Nb1 O10 Ta1 V2 (Pm, #6)
functional: PBEsol
remark: doubtful: it relaxed to a cell whose proportions differ from the given one's by over 8%
atomic volume: 15.6 Å³/atom

rock-salt ZnO (Fm-3m)
functional: PBEsol+D3
atomic volume: 9.6 Å³/atom
experiment: ZnO (P63mc): volume = 11.90 Å³/atom (298 K, diffraction)

O3 Pb1 S1 (P21/m, #11)
functional: PBEsol
atomic volume: 14.5 Å³/atom
experiment: volume = 14.77 Å³/atom (diffraction)

chalcopyrite CuGaSe2
functional: LDA
atomic volume: 20.9 Å³/atom
experiment: volume = 21.76 Å³/atom (293 K, diffraction)

Ba1 O6 Pb1 Sn1 Ti1 (F-43m, #216)
functional: MS2
atomic volume: 13.1 Å³/atom

Nb1 O8 Ta2 W1 (P-1, #2)
functional: PBE
atomic volume: 11.8 Å³/atom

zinc-blende AlP (F-43m)
functional: WC
atomic volume: 20.7 Å³/atom

In6 S1 Se3 Te2 (Cm, #8)
functional: r²SCAN+D3(BJ)
atomic volume: 31.6 Å³/atom

spinel CdAl2O4 (Fd-3m, #227)
functional: PBEsol
atomic volume: 10.6 Å³/atom

omega-Zr
functional: PBE
atomic volume: 23.1 Å³/atom
experiment: Zr (Im-3m): volume = 23.72 Å³/atom (diffraction)

Al4 In1 P5 (Cm, #8)
functional: GFN1-xTB (tight binding)
atomic volume: 22.5 Å³/atom

Be5 Zr1 (P6/mmm, #191)
functional: PET-OMAD-S (machine-learned potential)
atomic volume: 10.2 Å³/atom

Zn3SSe2 (R3)
functional: PBEsol
atomic volume: 21.3 Å³/atom

Ba1 Ge1 O3 (P212121, #19)
functional: PBEsol
atomic volume: 16.7 Å³/atom

MgCd3Cu8 (P-4m2)
functional: MACE-MPA-0 (machine-learned potential)
atomic volume: 14.8 Å³/atom

Ag1 Bi1 Cl1 P1 (R3m, #160)
functional: PET-MAD-S 1.6+D3(BJ) (machine-learned potential)
atomic volume: 23.1 Å³/atom